{"formula": "Ni₂GeSi", "sg": "Pmm2", "xc": "DFT-LDA", "DOS within ~0.2 eV of EF [states/eV per atom]": 0.311, "average electron speed at the Fermi level [10⁵ m/s]": 5.773}
{"formula": "SnSSe", "sg": "P2/m", "xc": "PBE+D3(BJ)", "volume per atom [A^3/atom]": 24.1}
{"formula": "SnSiO₄", "sg": "Pmn2₁", "xc": "mBJ", "electron band mass [m0]": 0.36}
{"formula": "Ta₃Nb₃CN₅", "sg": "P4mm", "case": "Se-for-N substitution (site 4 of 5), 10% Se", "xc": "DFT (PBEsol)", "⟨dNN⟩ (dopant site, 6-fold coordination) [angstrom]": 2.837, "volumetric strain based on volume per atom [%]": 13.58}
{"formula": "ilmenite-type zinc metastannate", "sg": "R-3", "xc": "SevenNet-0 (machine-learned potential)", "formation energy from the elements [eV atom⁻¹]": -1.55}
{"formula": "SnGe₂C₃(010)", "sg": "Imm2", "case": "20.0 Å film, hydrogen-capped", "xc": "DFT (PBE)", "remark": "doubtful: it includes the strain energy of another functional's geometry", "surface formation energy with respect to the bulk and H₂ molecules [J/m2]": -0.287}
{"formula": "fcc ruthenium", "xc": "r2SCAN meta-GGA", "unit-cell edge length a [angstrom]": 3.791}
{"formula": "Ta₂NbVO₁₀", "sg": "Pm", "xc": "PET-OMat-S (machine-learned potential)", "volume per atom [A^3/atom]": 12.3}
{"formula": "CdI2-type magnesium bromide", "sg": "P-3m1", "xc": "PBEsol+D3(BJ)", "formation energy from the elements [eV atom⁻¹]": -1.91, "observed": "formation enthalpy -524.2 kJ/mol (powder, 298 K, solution calorimetry)"}
{"formula": "GeC (germanium carbide)", "sg": "P6₃/mmc", "case": "2D sheet, 4 layers", "xc": "DFT-LDA", "EA [eV]": 4.54}
{"formula": "CsReN₂F₂(001)", "sg": "C2/c", "case": "12.2 Å film", "xc": "DFT (PBEsol)", "EA [eV]": 3.52}
{"formula": "LaAu(010)", "sg": "Cmcm", "case": "11.4 Å film", "xc": "DFT (PBE)", "DOS within ~0.2 eV of EF [states/eV per atom]": 1.030}